First-principles data

Formula & Space group & System & Method & Remark & Result & observed \\
\hline
ScGaAlN3 & Imm2 & -0.75% uniaxial strain along [010] & DFT (r2SCAN) & - & energy relative to the unstrained structure 0.508 meV atom⁻¹; stress along the uniaxial loading direction (positive for tension) -2.071 GPa & - \\
rhombohedral CaGeIn₄O₈ & R3m, rhombohedral & - & HISS & - & theoretical lowest direct bandgap 3.209 eV & - \\
monoclinic Pb₂Zn₂Se₃Te & C2, monoclinic & - & DFT-PBEsol & - & wavenumber of the lowest-lying optical phonon at the Brillouin zone centre (negative if imaginary) 23.67 cm⁻¹ & - \\
trigonal TaWS₃Te & P3m1, trigonal & - & HSE06+D3(BJ) & - & theoretical electronic band gap 0.00 eV & - \\
NiTe & R-3m & - & r²SCAN+rVV10 & - & V/N 21.0 Å³ per atom & NiTe (P63/mmc): volume 18.45 Å³/atom (diffraction) \\
cubic Mg₂AlNbO₆ & Fm3̄m, cubic & - & DFT-PBEsol & - & ΔE_f -2.49 eV atom⁻¹ & - \\
orthorhombic PtPd₃ & Cmmm, orthorhombic & - & DFT-PBEsol & - & N(E) within ~0.2 eV of E_F 2.004 states/eV per atom; mean carrier speed at the Fermi energy 2.728 10⁵ m/s; polarization-averaged intraband plasma energy 7.138 eV; orientationally averaged ρλ figure of merit 4.449 10⁻¹⁶ Ω m²; relative energy E_rel (reference: Pm3̄m structure) -1.07 meV atom⁻¹ & - \\
HfSnS4 & Cm & - & HSE06+D3(BJ) & - & theoretical electronic band gap 2.02 eV & - \\
Ti4Ni4In2BiSb & I-4 & - & r²SCAN+rVV10 & - & direction-averaged hole mass m_h (harmonic mean) 0.869 m_e; enthalpy of mixing ΔH_mix from the I4̄2d end members Ti₂Ni₂InSb and Ti₂Ni₂InBi 0.785 meV atom⁻¹ & - \\
rhombohedral Hf₂IrCo₃ & R3̄m, rhombohedral & - & DFT (r2SCAN) & doubtful: the cells may be in different spin or electronic states, so their differences needn't come from the stated change & V/N 14.6 Å³ per atom & - \\
Cu4Zn2Sn2Se7S & P1 & at 4.5 GPa & PET-MAD-S 1.6 (machine-learned potential) & - & wavenumber of the lowest-lying optical phonon at the Brillouin zone centre (negative if imaginary) 36.20 cm⁻¹ & - \\
tetragonal Ti₃Nb₃W₂Al₄ & I4/mmm, tetragonal & - & DFT (r2SCAN) & - & ΔE_f -0.25 eV atom⁻¹ & - \\